Calculated properties

When HfSbSe4 (space group C2/m) is calculated with r²SCAN+rVV10, the mean Bader charge (Hf) is 2.08 e, the mean Bader charge (Sb) is 1.15 e and the mean Bader charge (Se) is -0.81 e. When Sc8Ru2Al intermetallic (space group Imm2) is calculated with r²SCAN, the formation energy is -0.34 eV/atom. When La8RuRhPt2 intermetallic (space group P2/m) is calculated with r²SCAN, the calculated band gap is 0.00 eV. When tungstic oxide (WO3) (space group P-421m) is calculated with r²SCAN, the volume is 14.3 Å³/atom. As measured, WO3 (P21/c) has a volume of 13.24 Å³/atom (diffraction). We ran HSE06 on copper zirconium telluride (Cu4ZrTe4) (space group I-42m) and found that its calculated least direct gap is 2.18 eV, its calculated band gap with spin-orbit coupling is 1.84 eV and its calculated least direct gap with spin-orbit coupling is 2.08 eV. When LaBi3O4I4 (space group Amm2) is calculated with r²SCAN+rVV10, the hole density of states mass is 3.5 m_e, the effective density of valence states at 300 K is 1.6e+20 per cm³ and the distance to the next valence band is 0.13 eV. We ran r²SCAN+rVV10 shifted to the HSE06 gap on C14H26N4O10 (space group P-1) and found that its onset of direct absorption at 1 per μm is 4.41 eV, its calculated onset above band gap is 0.02 eV, its onset of direct absorption at 10 per μm is 4.41 eV, its direct absorption at 589 nm is 0.00 per μm and its efficiency of an ideal solar cell 0.5 μm thick by direct absorption is 0.0 %. When Y2AgP2O (space group C2/m) is calculated with r²SCAN, the formation energy is -1.82 eV/atom. When CaTaBO5 (space group C2/c) is calculated with r²SCAN, the calculated least direct gap is 3.87 eV and the calculated band gap with spin-orbit coupling is 3.79 eV. When Pd2AgCd3 (space group P4/mmm) is calculated with r²SCAN, the volume is 17.5 Å³/atom. We ran r²SCAN on Mn2CuZn9 intermetallic (space group P-1) and found that its largest spin moment within a sphere is 3.55 μB. We ran r²SCAN on La2Pd9Bi (space group P4/mmm) and found that its nearest neighbours (Pd–Bi) is 2.88 Å, its nearest neighbours (Pd–Pd) is 2.88 Å and its nearest neighbours (La–Pd) is 2.96 Å. We ran r²SCAN on gadolinium titanate (Gd2Ti2O7) (space group C2/m) and found that its largest spin moment within a sphere is 6.85 μB. In experiments on Gd2Ti2O7 (Fd-3m), the ordered moment is 6.7 μB (for Gd, give or take 0.1, the largest, on the ordered three quarters of sites, at 0.03 K, by neutron diffraction, on a powder). When Y2Ni4Ge3P (space group P4mm) is calculated with r²SCAN, the elastic constant (C11) is 230 GPa, the elastic constant (C12) is 65.5 GPa, the elastic constant (C13) is 102 GPa, the elastic constant (C33) is 213 GPa, the elastic constant (C44) is 74.2 GPa and the elastic constant (C66) is 47.8 GPa. We ran r²SCAN on CaOBr2 (space group Cm) and found that its volume is 23.9 Å³/atom. When barium copper silver nitride (Ba2CuAgN) (space group P21/m) is calculated with r²SCAN+rVV10, the nearest neighbours (Cu–N) is 1.86 Å, the nearest neighbours (Cu–Ag) is 2.54 Å and the nearest neighbours (Ba–N) is 2.59 Å.